Computed values

Q: What does r²SCAN+D3(BJ)-ATM give for ZrTi3O8 (space group Cm) (+2.4% biaxial strain in the (100) plane, other dimensions held)?
A: The theoretical smallest direct gap is 3.299 eV.

Q: What does DFT (PBEsol) give for BiSi3 (space group Im-3m) (-1% biaxial strain in the (001) plane)?
A: The volume is 20 Å³/atom.

Task: estimate the HSE06@PBE result for ordered GeS₀.₂₅Se₀.₂₅Te₀.₅ (space group Pm, monoclinic).
Answer: theoretical band gap 0.6 eV

Task: estimate the rigid-ion Morse (force field) result for MgSiO₃ (magnesium metasilicate) (space group C2/m, monoclinic) ((001) in-plane biaxial strain of +2%).
Answer: volume 10 Å³/atom
Experiment gives unstrained MgSiO3 (Pbca) a volume of 10.42 Å³/atom (diffraction).

Q: What does PW91 give for VCr3B3C (space group Amm2) (+0.8% biaxial strain in the (001) plane)?
A: The density of states within about 0.2 eV of the Fermi level is 0.670 states/eV per atom.

Task: estimate the DFT (PBEsol) result for TaSiC₂ (space group Pm, monoclinic).
Answer: density of states within about 0.4 eV of the Fermi level 0.346 states/eV per atom

Q: What does HSE03 give for ordered In₀.₇₅Ga₀.₂₅Te₀.₅Se₀.₅ (space group P3m1, trigonal) (under uniaxial strain of -3% in the [11̄00] direction)?
A: The theoretical band gap is 0.9 eV.

Q: What does SevenNet-l3i5 (machine-learned potential) give for Ge (germanium)?
A: The shear modulus (Hill average) is 26.85 GPa, the Young's modulus (Hill average) is 70.10 GPa, the elastic constant C11 is 92.50 GPa, the elastic constant C12 is 43.93 GPa, the elastic constant C44 is 28.71 GPa and the Poisson's ratio (Hill average) is 0.306.
In the lab, it shows a shear modulus of 56.46 GPa, a Young's modulus of 128 GPa, a C11 of 128.4 GPa (single crystal, 298 K, adiabatic), a C12 of 49.4 GPa (298 K), a C44 of 66.8 GPa (diamond cubic, single crystal, 298 K, n-type, 45 ohm cm) and a Poisson's ratio of 0.207 (isotropic average of measured elastic constants).

Task: estimate the SCAN result for AgGaOTe (space group R3m, rhombohedral) (remark: doubtful).
Answer: mean Fermi velocity 7.006 10⁵ m/s

Task: estimate the DFT (PBE) result for TiNiCoAl (space group P4mm, tetragonal) (fixed TiRhCoAl cell) (remark: doubtful).
Answer: Drude plasma energy (along c) 3.338 eV

Task: estimate the WC result for CaBe2Ge2-type SrPt₂As₂.
Answer: density of states within about 0.2 eV of the Fermi level 0.630 states/eV per atom

Q: What does rev-vdW-DF2 give for HfTaNbC₃ (space group P3m1, trigonal)?
A: The density of states within about 0.2 eV of the Fermi level is 0.266 states/eV per atom.

Task: estimate the PET-OMat-S (machine-learned potential) result for Pb₂FeBiO₆ (space group Fm3̄m, cubic) (at p = 4 GPa).
Answer: volume 14 Å³/atom

Q: What does revPBE give for Sr₂BiTaO₆ (space group P4/mmm, tetragonal)?
A: The density of states within about 0.2 eV of the Fermi level is 0.090 states/eV per atom.

Task: estimate the PBE0@PBE result for an isolated sheet of Ge₂BiSb₃Te₈ (remark: doubtful).
Answer: electron affinity 3.8 eV

Q: What does DFT (PBEsol) give for ZnO (zinc(II) oxide)?
A: The lowest optical phonon at the zone centre (negative if imaginary) is 88.49 cm⁻¹.

Q: What does DFT (PBEsol) give for ScInAl₂S₆ (space group R3, rhombohedral)?
A: The hole mass (harmonic mean over directions) is 1.002 m_e, the shear modulus (Hill average) is 39.48 GPa, the Young's modulus (Hill average) is 103.6 GPa, the elastic constant C11 is 147.2 GPa and the elastic constant C12 is 69.83 GPa.

Task: estimate the AM05 result for Al₂GaP₂As (space group Cm, monoclinic).
Answer: volume 22 Å³/atom

Task: estimate the DFT-LDA result for ZrSnCl₆ (space group P3̄1m, trigonal).
Answer: hole mass (harmonic mean over directions) 0.721 m_e

Task: estimate the rev-vdW-DF2 result for an isolated sheet of ZrSSe.
Answer: mean in-plane Young's modulus of the sheet 70.86 N/m

Task: estimate the DFT (PBE) result for InAl2P3 (space group P3m1) (at 2 GPa).
Answer: theoretical band gap 1.3 eV

Task: estimate the DFT-LDA result for hexagonal close-packed tantalum metal.
Answer: theoretical band gap 0.0 eV
Experiment gives Ta (Im-3m) a band gap of 0 eV (a metal, no gap).

Q: What does DFT (PBEsol) give for Fe₃CoPtNi (space group P3m1, trigonal)?
A: The net magnetic moment is 1.7 μB/atom.

Q: What does r²SCAN+rVV10 give for Mn₂AsCl (space group P6̄m2, hexagonal)?
A: The net magnetic moment is 0.0 μB/atom.